Calculated properties

DFT-PBE gives Ru (ruthenium) (Fm3̄m) a volume of 14 Å³/atom. In the lab, Ru (P63/mmc) shows a volume of 13.55 Å³/atom (diffraction). PET-OMAD-S (machine-learned potential) gives anatase titanium dioxide a volume of 11 Å³/atom. Measurements on it find a volume of 11.36 Å³/atom (diffraction). Stillinger-Weber (force field) predicts that CdTe (cadmium telluride) (+2.4% uniaxial strain parallel to [001]) has a volume of 35 Å³/atom. As measured, unstrained CdTe (F-43m) has a volume of 34.01 Å³/atom (diffraction). DFT-PBEsol gives HfSiO₄ (hafnium silicate) (P2) (-0.75% uniaxial strain parallel to [010]) a volume of 19 Å³/atom. Experimentally, unstrained HfSiO4 (I41/amd) has a volume of 10.73 Å³/atom (diffraction). MACE-MPA-0 (machine-learned potential) gives Cu₃IrTi₄ (P4/mmm) a volume of 15 Å³/atom. MACE-MPA-0 (machine-learned potential) predicts that SnNbBa₂O₆ (P4/mmm) has a volume of 15 Å³/atom. DFT-r2SCAN gives PbCsBr₂Cl (P4/mmm) ((100)-plane biaxial strain: +1.6%) a volume of 41 Å³/atom. DFT-PBEsol gives Ga₂NP (P3m1) a volume of 16 Å³/atom.